Calculated properties

ScPb<sub>2</sub>AsO<sub>6</sub> (space group Imm2) | MACE-MPA-0+D3(BJ) (machine-learned potential) (remark: doubtful) | volume: 12.4 Å^3/atom
Cd6S5Se (space group P3m1) | PET-MAD-S 1.6 (machine-learned potential) | volume: 25.9 Å^3/atom
BaTiO<sub>3</sub> (barium titanate) (space group Amm2) | DFT (LDA) | volume: 12.4 Å^3/atom; vs experimental value: volume = 12.87 Å³/atom (diffraction)
Ni<sub>3</sub>Al<sub>4</sub> (space group Cm) | MEAM (force field) (remark: doubtful: it relaxed to a cell whose proportions differ from the given one's by over 8%) | volume: 13.1 Å^3/atom
Y<sub>2</sub>AgO<sub>4</sub> (space group I4/mmm), at p = 16 GPa | DFT (PBEsol) | volume: 11.9 Å^3/atom
ordered Ga<sub>0.8</sub>In<sub>0.2</sub>As (space group R3m) | DFT (PBE) | volume: 24.9 Å^3/atom
HgIn<sub>2</sub>Te<sub>4</sub> (space group Fmm2) | PET-OMat-S (machine-learned potential) | volume: 37.1 Å^3/atom; vs experimental value: HgIn2Te4 (I-4): volume = 33.81 Å³/atom (diffraction)
Mo3 Re1 S8 (space group Pmm2) | r2SCAN+D3(BJ) | volume: 17.8 Å^3/atom
ordered Ge<sub>0.25</sub>Si<sub>0.75</sub>O<sub>2</sub> (space group C2/m), biaxial ε<sub>∥</sub> = +1.5%, (010) plane | DFT (PBE) | volume: 8.6 Å^3/atom
La<sub>2</sub>SbF<sub>2</sub>Cl (space group P4mm) | PET-MAD-S 1.6 (machine-learned potential) | volume: 22.2 Å^3/atom
CsCl-type VRu | DFT (r2SCAN) | volume: 13.3 Å^3/atom; vs experimental value: volume = 13.37 Å³/atom (diffraction)
Zn<sub>3</sub>PBi (space group Pmm2), biaxial ε<sub>∥</sub> = +2.4%, (001) plane | MACE-MPA-0 (machine-learned potential) | volume: 23.0 Å^3/atom
KYGa<sub>2</sub>Sb<sub>2</sub> (space group Pmm2), at p = 3 GPa | DFT (PBE) | volume: 26.7 Å^3/atom
ordered Cd<sub>0.5</sub>Hg<sub>0.5</sub>BeS<sub>2</sub> (space group P3m1) | DFT (PBE) | volume: 20.0 Å^3/atom
Fe (iron) (space group I4/mmm), biaxial ε<sub>∥</sub> = +2.4%, (001) plane | DFT (PBEsol) | volume: 10.4 Å^3/atom; vs experimental value: unstrained Fe (Im-3m): volume = 11.76 Å³/atom (298 K, diffraction)
Fe<sub>2</sub>Co<sub>4</sub>PbSi (space group R-3m), biaxial ε<sub>∥</sub> = -0.5%, (0001) plane | PET-OMat-S (machine-learned potential) | volume: 12.6 Å^3/atom
InAs (indium arsenide), uniaxially strained by +2% along [001] | PBE+D3 | volume: 28.9 Å^3/atom; vs experimental value: unstrained InAs (F-43m): volume = 27.79 Å³/atom (diffraction)
Sc4AlInN6 (space group C2/m), -1% uniaxial strain along [010] | PET-OMAD-S (machine-learned potential) | volume: 10.9 Å^3/atom
Cd<sub>2</sub>ZnS<sub>2</sub>Se (space group P3m1), uniaxially strained by +1.2% along [11-20] | DFT (PBE) | volume: 25.3 Å^3/atom
In<sub>2</sub>AlN<sub>3</sub> (space group Imm2) | PET-OMat-S (machine-learned potential) | volume: 14.0 Å^3/atom
IrNi<sub>2</sub>Cu<sub>2</sub>Al<sub>5</sub> (space group Cm), biaxial ε<sub>∥</sub> = -1%, (001) plane | DFT (PBE) | volume: 13.8 Å^3/atom
Hg<sub>2</sub>BeSeTe<sub>2</sub> (space group I-4m2) | DFT (PBE) | volume: 29.8 Å^3/atom
Al<sub>8</sub>C<sub>3</sub>Sn<sub>3</sub> (space group C2/m), at p = 7.5 GPa | DFT (PBE) | volume: 16.5 Å^3/atom
CrW<sub>2</sub>CN<sub>2</sub> (space group Amm2) | PET-OMat-S (machine-learned potential) | volume: 9.8 Å^3/atom
CuAu-ordered In<sub>0.5</sub>Ga<sub>0.5</sub>P | GFN1-xTB (tight binding) | volume: 24.1 Å^3/atom
MgSnO<sub>2</sub> (space group Imma), Imm2 ordered phase | DFT (r2SCAN) | volume: 17.0 Å^3/atom
In6WO12 (space group R-3), -1% uniaxial strain along [11-20] | CHGNet 0.3.0 (machine-learned potential) | volume: 12.8 Å^3/atom; vs experimental value: unstrained In6WO12 (R-3): volume = 12.19 Å³/atom (diffraction)
Ge2SSe (space group R-3m) | PET-OMat-S (machine-learned potential) | volume: 21.4 Å^3/atom
Ba3ZrSn2O9 (space group P4/mmm), at 8 GPa | PET-OMat-S (machine-learned potential) | volume: 14.1 Å^3/atom
MoAl (space group Cmmm), uniaxially strained by +1.5% along [100] | PET-OMat-S (machine-learned potential) | volume: 15.4 Å^3/atom
LiPt<sub>2</sub>Sn (space group P6<sub>3</sub>/mmc) | DFT (r2SCAN) | volume: 17.6 Å^3/atom
W2Ti2SeTe7 (space group P3m1) | rev-vdW-DF2 | volume: 25.5 Å^3/atom